First-principles data

With DFT-PBEsol, we obtain for HfVNb2N4 (hafnium vanadium niobium nitride) in No. 187 a volume of 10.2 Å³ per atom.
Calculations on MgHgS2 (magnesium mercury sulfide) in No. 115 (+1% biaxial strain in the (001) plane) with SevenNet-l3i5 (machine-learned potential) yield a volume of 25.2 Å³ per atom.
With DFT-PBEsol, we obtain for L12 Pt3Sn in Pm-3m (at 12 GPa) a volume of 15.4 Å³ per atom. Experiment gives Pt3Sn (Pm-3m) at ambient pressure a volume of 16.00 Å³/atom (diffraction).
With DFT-PBE, we obtain for chalcopyrite AgAlTe2 a volume of 31.5 Å³ per atom. When AgAlTe2 (I-42d) is measured, the volume is 29.31 Å³/atom (diffraction).
With DFT-PBEsol, we obtain for TiNbC (titanium niobium carbide) in No. 156 a volume of 13.2 Å³ per atom.
With DFT-PBEsol, we obtain for wurtzite CdS in P63mc (+1.5% biaxial strain in the (0001) plane) a volume of 25.2 Å³ per atom. Experiment gives unstrained CdS (P63mc) a volume of 25.12 Å³/atom (diffraction).
With DFT-r2SCAN, we obtain for B2 CoAl in No. 221 a volume of 11.3 Å³ per atom.
With RPBE, we obtain for SrSi (strontium silicide) in No. 63 a volume of 28.6 Å³ per atom. In experiments on it, the volume is 27.64 Å³/atom (diffraction).
With DFT-PBE, we obtain for GaAlP2 (gallium aluminum phosphide) in No. 115 a volume of 21.1 Å³ per atom.
Calculations on B2 RhIn with DFT-PBEsol yield a volume of 16.2 Å³ per atom. In the lab, it shows a volume of 16.32 Å³/atom (diffraction).
Calculations on perovskite KMgF3 with DFT-PBEsol yield a volume of 12.7 Å³ per atom. When it is measured, the volume is 12.70 Å³/atom (diffraction).
With PET-OMat-S (machine-learned potential), we obtain for SnSi3 (tin silicide) in No. 156 a volume of 23.9 Å³ per atom.
Calculations on B2 ScRu (+0.5% biaxial strain in the (001) plane) with PET-MAD-S 1.6 (machine-learned potential) yield a volume of 16.4 Å³ per atom. Experimentally, unstrained ScRu (Pm-3m) has a volume of 16.43 Å³/atom (diffraction).
Calculations on β-MoB in No. 63 with DFT-r2SCAN yield a volume of 10.3 Å³ per atom. In the lab, MoB (I41/amd) shows a volume of 10.23 Å³/atom (diffraction).
With DFT-PBE, we obtain for zinc-blende CdTe in F-43m a volume of 36.5 Å³ per atom. In the lab, it shows a volume of 34.01 Å³/atom (diffraction).
Calculations on dolomite CaMgC2O6 with DFT-PBE yield a volume of 11.0 Å³ per atom. In the lab, CaMgC2O6 (R-3) shows a volume of 10.72 Å³/atom (diffraction).
With PET-MAD-S 1.6 (machine-learned potential), we obtain for Ta in Im-3m (+0.75% biaxial strain in the (001) plane) a volume of 18.2 Å³ per atom. In the lab, unstrained Ta (Im-3m) shows a volume of 18.01 Å³/atom (diffraction).
Calculations on VFeP (vanadium iron phosphide) in No. 216 with PET-OMat-S (machine-learned potential) yield a volume of 12.6 Å³ per atom.
Calculations on BeZnS2 in P3m1 with PET-MAD-S 1.6 (machine-learned potential) yield a volume of 17.0 Å³ per atom.
Calculations on fcc Pb (at 2 GPa) with MEAM (force field) yield a volume of 29.1 Å³ per atom. When Pb (Fm-3m) at ambient pressure is measured, the volume is 30.33 Å³/atom (diffraction).
With PET-MAD-S 1.6 (machine-learned potential), we obtain for cubic CdF2 a volume of 13.0 Å³ per atom. When it is measured, the volume is 13.03 Å³/atom (diffraction).
With DFT-r2SCAN, we obtain for rock-salt HfC in Fm-3m a volume of 12.5 Å³ per atom.
With PET-OMAD-S (machine-learned potential), we obtain for half-Heusler TiCoSb in F-43m (at 2 GPa) a volume of 16.2 Å³ per atom.
Calculations on α-Ti with EAM (force field) yield a volume of 17.9 Å³ per atom. Experiment gives it a volume of 17.66 Å³/atom (diffraction).
Calculations on the Ta-Re compound TaRe2 in No. 164 with DFT-r2SCAN yield a volume of 15.7 Å³ per atom.
With PET-OMat-S (machine-learned potential), we obtain for B11 TiCu (+3% biaxial strain in the (001) plane) a volume of 14.8 Å³ per atom. Experimentally, unstrained TiCu (P4/nmm) has a volume of 14.22 Å³/atom (diffraction).
With DFT-r2SCAN, we obtain for InAuCuSb (indium gold copper antimonide) in No. 156 a volume of 20.7 Å³ per atom.
With PET-OMAD-S (machine-learned potential), we obtain for ScAl2N3 (scandium aluminum nitride) in No. 119 a volume of 11.6 Å³ per atom.
Calculations on SrMg2Si2 (strontium magnesium silicide) in No. 164 with PET-OMAD-S (machine-learned potential) yield a volume of 25.5 Å³ per atom.
With LAK, we obtain for AlB2N2P in P3m1 (-1% biaxial strain in the (0001) plane) a volume of 9.5 Å³ per atom.
Calculations on NbIn in Pm-3m with PET-OMAD-S (machine-learned potential) yield a volume of 19.1 Å³ per atom.
With DFT-r2SCAN, we obtain for rhombohedral BaTiO3 a volume of 13.0 Å³ per atom. Experiment gives it a volume of 12.83 Å³/atom (diffraction).